Compound	Space group	System	Method	Result	measured
LuTbCr4	F-43m	-	PBEsol	density 9.788 g/cm³; mean distance to the nearest neighbour 2.674 Å; lattice constant a 7.164 Å; mean distance from the Cr site to its 6 nearest neighbours 2.533 Å	-
rhombohedral CrI3	-	-	rVV10	density 5.255 g/cm³; mean distance to the nearest neighbour 2.753 Å; lattice constant a 6.938 Å; lattice constant c 19.68 Å; mean distance from the I site to its 2 nearest neighbours 2.755 Å	a = 6.867, c = 19.807 Å (diffraction); CrI3 (hexagonal): density = 5.32 g/cm³
TiIn3N4	Pm-3m	-	PBE	density 7.545 g/cm³; mean distance to the nearest neighbour 2.311 Å; lattice constant a 4.621 Å; mean distance from the In site to its 6 nearest neighbours 2.311 Å	-
Ta3SbO10	Pmm2	-	PBEsol	density 7.080 g/cm³; mean distance to the nearest neighbour 1.933 Å; lattice constant a 3.852 Å; lattice constant b 3.853 Å; lattice constant c 13.03 Å; mean distance from the Sb site to its 6 nearest neighbours 1.985 Å	-
InSc3Al2N6	P3m1	-	PBEsol	density 4.070 g/cm³; mean distance to the nearest neighbour 2.005 Å; lattice constant a 3.329 Å; lattice constant c 16.48 Å; mean distance from the Sc site to its 4 nearest neighbours 2.070 Å	-
CoCu	R-3m	-	PBEsol	density 9.364 g/cm³; mean distance to the nearest neighbour 2.458 Å; lattice constant a 2.458 Å; lattice constant c 12.46 Å; shortest distance from Cu to another atom 2.458 Å	-
ordered Mg0.5Zn0.5O	R-3m	-	r2SCAN	density 5.315 g/cm³; mean distance to the nearest neighbour 2.107 Å; lattice constant a 3.001 Å; lattice constant c 14.63 Å; shortest distance from Zn to another atom 2.141 Å	-
Ge2HfN4	Cc	-	PBEsol	density 7.705 g/cm³; mean distance to the nearest neighbour 1.858 Å; lattice constant a 6.431 Å; lattice constant b 9.906 Å; lattice constant c 5.849 Å; β of the conventional cell 118.5 °	-
Sn3S2Se4	P-3m1	P-3m1 site ordering, fraction of unlike pairs = 17%	PBE+D3(BJ)	density 5.563 g/cm³; mean distance to the nearest neighbour 2.678 Å; lattice constant a 3.778 Å; lattice constant c 17.78 Å	-
Au3Cu3Sn2	Pmm2	-	PBEsol	density 12.77 g/cm³; mean distance to the nearest neighbour 2.705 Å; lattice constant a 4.240 Å; lattice constant b 5.913 Å; lattice constant c 5.283 Å; mean distance from the Au site to its 12 nearest neighbours 2.880 Å	-
HfZr2MoO8	Pmm2	-	PBE	density 7.341 g/cm³; mean distance to the nearest neighbour 2.094 Å; lattice constant a 3.584 Å; lattice constant b 3.585 Å; lattice constant c 10.30 Å; mean distance from the Mo site to its 4 nearest neighbours 2.087 Å	-
CuAlSSe	Cc	-	r2SCAN	density 4.208 g/cm³; mean distance to the nearest neighbour 2.305 Å; lattice constant a 7.696 Å; lattice constant b 7.697 Å; lattice constant c 6.580 Å; β of the conventional cell 125.3 °	-
Cu2ZnSnSe4	Aem2	-	PBE	density 5.369 g/cm³; mean distance to the nearest neighbour 2.449 Å; lattice constant a 8.213 Å; lattice constant b 8.191 Å; lattice constant c 11.53 Å	Cu2ZnSnSe4 (tetragonal, I-4): density = 5.68 g/cm³
rock-salt CaO	Fm-3m	-	PBE	density 3.287 g/cm³; mean distance to the nearest neighbour 2.420 Å; lattice constant a 4.839 Å; mean distance from the O site to its 6 nearest neighbours 2.420 Å	density = 3.32 g/cm³ (theoretical density), a = 4.8 Å (sodium chloride structure, 298 K)
HfSnGe2O8	Cm	-	PBE	density 6.295 g/cm³; mean distance to the nearest neighbour 1.937 Å; lattice constant a 10.73 Å; lattice constant b 3.896 Å; lattice constant c 7.711 Å; β of the conventional cell 111.0 °	-
Ti2ZrMoS8	C2/m	-	PBEsol	density 3.941 g/cm³; mean distance to the nearest neighbour 2.420 Å; lattice constant a 11.47 Å; lattice constant b 6.836 Å; lattice constant c 6.873 Å; β of the conventional cell 122.5 °	-
B2 RuGa	Pm-3m	-	PBE	density 10.20 g/cm³; mean distance to the nearest neighbour 2.624 Å; lattice constant a 3.030 Å; mean distance from the Ru site to its 8 nearest neighbours 2.624 Å	a = 3.01 Å (diffraction)
1T-SnSe2	P-3m1	-	PBE+D3(BJ)	density 5.989 g/cm³; mean distance to the nearest neighbour 2.730 Å; lattice constant a 3.840 Å; lattice constant c 6.007 Å; mean distance from the Sn site to its 6 nearest neighbours 2.730 Å	density = 6.01 g/cm³ (trigonal), a = 3.81, c = 6.14 Å (single crystal)
LiGaZr2O6	P4/mmm	-	PBE	density 4.220 g/cm³; mean distance to the nearest neighbour 2.218 Å; lattice constant a 4.115 Å; lattice constant c 8.253 Å; mean distance from the Zr site to its 6 nearest neighbours 2.070 Å	-
HfNb3S8	C2/m	-	PBE+D3(BJ)	density 5.209 g/cm³; mean distance to the nearest neighbour 2.477 Å	-
Ca3LaPb8	P-4m2	-	r2SCAN	density 7.875 g/cm³; mean distance to the nearest neighbour 3.158 Å; lattice constant a 4.477 Å; lattice constant c 20.17 Å; mean distance from the Pb site to its 3 nearest neighbours 3.013 Å	-
In4P3Sb	P3m1	-	PBE	density 4.860 g/cm³; mean distance to the nearest neighbour 2.616 Å; lattice constant a 4.321 Å; lattice constant c 14.24 Å; mean distance from the P site to its 4 nearest neighbours 2.612 Å	-
InGaO3	R3c	-	LDA	density 7.186 g/cm³; mean distance to the nearest neighbour 1.964 Å; lattice constant a 5.221 Å; lattice constant c 13.66 Å; mean distance from the In site to its 6 nearest neighbours 2.167 Å	-
hcp Pd	P63/mmc	-	PBE	density 11.49 g/cm³; mean distance to the nearest neighbour 2.766 Å; lattice constant a 2.766 Å; lattice constant c 4.641 Å; mean distance from the Pd site to its 12 nearest neighbours 2.792 Å	Pd (Fm-3m): density = 12.02 g/cm³ (at STP)
CaSO4	F-43m	ε_[001] = -0.5%, uniaxial	PBEsol	density 1.495 g/cm³; mean distance to the nearest neighbour 1.595 Å; shortest distance from S to its first shell of neighbours 1.477 Å; longest distance from S to its first shell of neighbours 1.477 Å; mean transverse strain 0.235 %	unstrained CaSO4 (orthorhombic, Cmcm): density = 2.96 g/cm³ (298 K)
defect chalcopyrite CdIn2Se4	-	-	PBE	density 5.178 g/cm³; mean distance to the nearest neighbour 2.641 Å; lattice constant a 5.988 Å; lattice constant c 11.77 Å; shortest distance from In to another atom 2.633 Å	density = 5.54 g/cm³ (β), a = 5.81, c = 11.62 Å (β)
CoPd	P-6m2	-	PBE	density 10.27 g/cm³; mean distance to the nearest neighbour 2.639 Å; lattice constant a 2.689 Å; lattice constant c 4.268 Å; mean distance from the Pd site to its 12 nearest neighbours 2.664 Å	-
Co3NiSn2	Amm2	-	PBEsol	density 9.832 g/cm³; mean distance to the nearest neighbour 2.552 Å; lattice constant a 3.811 Å; lattice constant b 3.599 Å; lattice constant c 11.65 Å; mean distance from the Sn site to its 12 nearest neighbours 2.694 Å	-
In3AlP3Bi	Amm2	-	PBE	density 5.783 g/cm³; mean distance to the nearest neighbour 2.642 Å; lattice constant a 4.152 Å; lattice constant b 10.29 Å; lattice constant c 9.051 Å; mean distance from the Bi site to its 6 nearest neighbours 3.118 Å	-
Sn3SiO8	P2/m	-	PBEsol	density 6.397 g/cm³; mean distance to the nearest neighbour 1.943 Å; lattice constant a 4.609 Å; lattice constant b 3.100 Å; lattice constant c 9.308 Å; β of the conventional cell 91.05 °	-
TiO2	C2/c	-	PBEsol	density 2.703 g/cm³; mean distance to the nearest neighbour 1.805 Å; lattice constant a 8.025 Å; lattice constant b 13.99 Å; lattice constant c 8.000 Å; β of the conventional cell 119.1 °	TiO2 (rutile, P42/mnm): density = 4.17 g/cm³
AgCuCoSn	F-43m	-	PBEsol	density 9.903 g/cm³; mean distance to the nearest neighbour 2.669 Å; lattice constant a 6.163 Å; mean distance from the Co site to its 8 nearest neighbours 2.669 Å	-